First-principles data

SiO2 (C2/c) / PBE+D2 / calculated minimum direct band gap 5.621 eV; vs lab value: SiO2 (P42/mnm): optical gap 8.75 eV (single crystal, 290 K, optical absorption threshold)
SnGeSSe (P21/m) / HSE06@PBE / calculated minimum direct band gap 1.242 eV
HfZrO4 (Pc), at 16 GPa / HSE06@PBE / calculated minimum direct band gap 6.336 eV
SrPbSn2O6 (Amm2) / PBE0 / calculated minimum direct band gap 4.132 eV
WTe2, two-dimensional crystal / HSE06@PBE / calculated minimum direct band gap 1.412 eV
Ge3Sn3N8 (R-3m), +2% biaxial strain in (11-20), no Poisson relaxation / HSE06@PBE / calculated minimum direct band gap 1.245 eV
beta-CdH2O2, +4.5% uniaxial deformation along [11-20] / HSE06@PBE / calculated minimum direct band gap 3.669 eV
HfGeO4 (Cmmm) / GW (G0W0 from LDA) / calculated minimum direct band gap 3.581 eV
SnGeN2 (Ima2), ε_biax = -1% in the (001) plane / PBE+D3 / calculated minimum direct band gap 1.586 eV
Sn2GeSi3N8 (Pm), -2.4% uniaxial deformation along [001] / HSE06@PBE / calculated minimum direct band gap 3.261 eV
GeSiO4 (Cmmm) / GW (G0W0 from PBE) / calculated minimum direct band gap 5.544 eV
CaZn2CdO4 (Pm) / GGA-PBEsol / calculated minimum direct band gap 0.944 eV
La2O2Se (P-3m1), ε_biax = +0.5% in the (10-10) plane / GW (G0W0 from PBE) / calculated minimum direct band gap 4.238 eV
MgCdNF (P3m1), at a pressure of 1.5 GPa / HSE / calculated minimum direct band gap 0.251 eV
rhombohedral BaTiO3, -1% uniaxial deformation along [0001] / HSE / calculated minimum direct band gap 4.362 eV; vs lab value: unstrained BaTiO3 (P4mm): smallest direct gap 3.05 eV (298 K, optical absorption)
Cs5NaSe3 (P-62m) / PBE+D3(BJ) / calculated minimum direct band gap 1.196 eV
anatase (TiO2) / GW (G0W0 from PBEsol) / calculated minimum direct band gap 4.077 eV; vs lab value: smallest direct gap 3.5 eV (anatase)
t-HfO2 / GGA-PBEsol / calculated minimum direct band gap 4.676 eV; vs lab value: HfO2 (monoclinic, P21/c): smallest direct gap 5.61 eV (powder, 300 K, diffuse reflectance)
CuScO2 (P63/mmc), on the lattice of CuInO2 / GW (G0W0 from PBEsol) / calculated minimum direct band gap 3.559 eV; vs lab value: unstrained CuScO2 (3-layer polytype, R-3m): optical gap 3.88 eV (powder, UV-vis absorption spectra)
PbTiO3 (Amm2) / GW (G0W0 from PBE) / calculated minimum direct band gap 3.967 eV
Mg3ZnO4 (R-3m) / PBE0 / calculated minimum direct band gap 5.649 eV
Si5GeN8 (Pm), -2.4% uniaxial deformation along [010] / mBJ / calculated minimum direct band gap 5.555 eV
PbZrO3 (Cmcm) / r²SCAN / calculated minimum direct band gap 2.542 eV
orthorhombic perovskite CdSnO3 / SCAN / calculated minimum direct band gap 1.425 eV; vs lab value: band gap 3.0 eV (powder)
Cs2NaScF6 (Fm-3m) / HSE / calculated minimum direct band gap 9.548 eV
ZrGeSi2O8 (I-4) / SCAN / calculated minimum direct band gap 2.947 eV
GeSi2 (I-4m2), -1% uniaxial deformation along [001] / HSE06@PBE / calculated minimum direct band gap 1.027 eV
wurtzite GaP (P63mc), +3% biaxial strain in the (0001) plane, other dimensions held / GW (G0W0 from PBE) / calculated minimum direct band gap 1.400 eV; vs lab value: GaP (P63mc): band gap 2.19 eV (nanostructure, film, 10 K, photoluminescence excitation)
In4GaAlN6 (P3m1), -1% uniaxial deformation along [11-20] / HSE06@PBE / calculated minimum direct band gap 1.317 eV
Al2SeS (P-6m2), +2.25% biaxial strain in the (0001) plane / revPBE+D3(BJ) / calculated minimum direct band gap 1.886 eV
BaMgSe2 (R-3m) / DFT-LDA / calculated minimum direct band gap 1.691 eV
Bi2Te3, sheet / HSE06@PBE / calculated minimum direct band gap 1.873 eV